compound; symmetry; system; theory; result; experiment
PtAgF6; #148; -; MVS; DOS near EF (about ±0.2 eV) 1.075 states/eV per atom; -
Ni5Ge; C2/m; on the lattice of Pd5Ge; PBEsol+DMFT; calculated energy band gap 0.00 eV; -
γ-Ge3N4; #227; biaxially strained by -2.4% in the (110) plane, cell otherwise fixed; HSE06; "nearest-neighbor distance averaged over all atoms 1.877 Å; shortest N–neighbor distance in the first coordination shell 1.842 Å; longest N–neighbour distance in the first coordination sphere 1.960 Å"; -
HgSe; #160; lattice parameters set to CdSe values; GGA-PBEsol; "elastic stiffness coefficient c44 10.98 GPa; Poisson's ratio (Hill) 0.397; longitudinal acoustic velocity (polycrystalline average) 3.041 km s⁻¹; polycrystalline transverse sound velocity 1.257 km s⁻¹; elastic Debye temperature θD 139.1 K"; "unstrained HgSe (F-43m): Poisson's ratio 0.361 (isotropic average of measured elastic constants); unstrained HgSe (zinc blende, F-43m): Debye temperature 152 K (from elastic constants)"